When Mg$_{2}$O$_{5}$Zn$_{3}$ in R3m, No. 160 is calculated with MACE-MPA-0 (machine-learned potential), the lowest ω$_{opt}$(Γ) (< 0 if imaginary) is 63.74 cm⁻¹. Experiment gives unstrained CFKO3Sr (P-6m2) an optical gap of 6.36 eV (single crystal, UV transmission cut-off wavelength). When CFKO$_{3}$Sr in P$\bar{6}$m2, No. 187 (-2% biaxial strain in the (0001) plane) is calculated with DFT-PBEsol, the calculated band-gap energy is 4.21 eV. When GeSi$_{3}$Sn$_{2}$ in P3m1, No. 156 is calculated with r2SCAN-L, the cell volume per atom is 25.3 Å3/atom. When BrHOSr in P6$_{3}$mc, No. 186 is calculated with r2SCAN+D3(BJ), the CBM effective mass is 0.36 mₑ. When orthorhombic copper germanate is calculated with PBEsol+SOC (remark: not the ground state), the maximum atom-resolved spin moment is 0.596 μB and the maximum absolute m$_{orb}$ over all atomic sites is 0.056 μB. When GeS$_{4}$Sr$_{2}$ in P2$_{1}$/m, No. 11 is calculated with vdW-DF2, the heat of formation is -1.61 eV per atom. We ran DFT-PBEsol on GaScZnSe3Te in P1, no. 1 and found that its cell volume per atom is 27.1 Å3/atom. When AlB$_{2}$P$_{2}$Sb in P3m1, No. 156 is calculated with MS0, the CBM effective mass is 0.36 mₑ. We ran SevenNet-0+D3(BJ) (machine-learned potential) on AsIn$_{6}$N$_{5}$ in P31m, No. 157 (remark: without LO-TO splitting) and found that its highest phonon wavenumber at q = 0 (without LO–TO splitting) is 483 cm⁻¹. In the lab, unstrained CdSe (hexagonal, P63mc) shows a density of 5.67 g/cm³. We ran DFT-PBEsol on CdSe in Fm-3m (+1% biaxial strain in the (001) plane) and found that its density ρ is 7.043 g/cm³, its average nearest-neighbor distance ⟨d$_{NN}$⟩ is 2.794 Å, its minimum first-shell distance around Cd is 2.794 Å, its longest Cd bond length in the first coordination shell is 2.842 Å and its out-of-plane strain ε$_{⊥}$ for the (001) orientation is -0.711 %. We ran SevenNet-l3i5 (machine-learned potential) on NiPPd in P$\bar{6}$2m, No. 189 and found that its cell volume per atom is 12.7 Å3/atom. When HfN$_{4}$Ti$_{3}$ in Pmmm, No. 47 is calculated with DFT-PBEsol, the heat of formation is -1.94 eV per atom. When NbP$_{2}$V in P$\bar{3}$m1, No. 164 is calculated with PBEsol+DMFT, the largest lasting magnetic moment of any d shell in the paramagnetic regime is 0.335 μB, the largest instantaneous d-shell magnetic moment is 1.901 μB and the QP mass enhancement is 1.305. We ran DFT-r2SCAN on Ge$_{2}$O$_{6}$Sn in P$\bar{3}$1m, No. 162 and found that its lowest ω$_{opt}$(Γ) (< 0 if imaginary) is 174.3 cm⁻¹, its average high-frequency dielectric constant is 4.101 and its orientationally averaged refractive index in the long-wavelength limit is 2.025. When B$_{3}$InP$_{2}$Sb$_{2}$ in P$\bar{4}$m2, No. 115 is calculated with DFT-HSE06, the heat of formation is 0.17 eV per atom. When B$_{2}$BaCu$_{2}$ in I4/mmm, No. 139 is calculated with DFT-r2SCAN, the electrical resistivity at 300 K is 16.8 μΩ cm. We ran r2SCAN+rVV10 on Cu$_{3}$Ge$_{2}$Ir$_{4}$ in P$\bar{3}$m1, No. 164 and found that its heat of formation is -0.05 eV per atom. We ran DFT-PBEsol on Cs$_{3}$O$_{4}$Rb in C2, No. 5 and found that its harmonic mean of the directional hole effective masses is 3.675 mₑ, its G$_{VRH}$ is 8.63 GPa, its modulus of elasticity (Hill average) is 23.56 GPa, its maximum zone-centre phonon frequency ω$_{max}$ of the modelled cell is 837.3 cm⁻¹, its excess enthalpy over a mechanical mixture of Cmce CsO and Cmce RbO is 2.964 meV per atom and its ν (Hill average) is 0.366. When MoPt$_{2}$Se$_{4}$Te$_{2}$ in C2/m, No. 12 is calculated with rVV10, the average of the 6 shortest interatomic distances from the Mo site is 2.677 Å. When Al$_{2}$Ru in P4/mmm, No. 123 is calculated with DFT-r2SCAN, the density of electronic states g(E) within roughly 0.4 eV on either side of the Fermi level is 0.372 states/eV per atom and the maximum zone-centre phonon frequency ω$_{max}$ of the modelled cell is 411.2 cm⁻¹. Measurements on MgMoO4 (C2/m) find a volume of 13.23 Å³/atom (293 K, diffraction). We ran DFT-r2SCAN on wolframite-type magnesium molybdate and found that its cell volume per atom is 10.9 Å3/atom. When BaCaGeBi in Pmmm is calculated with PET-OMAD-S (machine-learned potential), the heat of formation is -0.56 eV per atom. We ran DFT-r2SCAN on Y2Sc2GaN5 in Immm and found that its CBM effective mass is 0.34 mₑ. We ran PET-OMat-S (machine-learned potential) on PbRh$_{10}$Sn in C2/m, No. 12 (+2% uniaxial strain along [100], other dimensions held) and found that its E$_{strain}$ is 5.380 meV per atom and its longitudinal stress in uniaxial tension (+) or compression (−) is 5.537 GPa.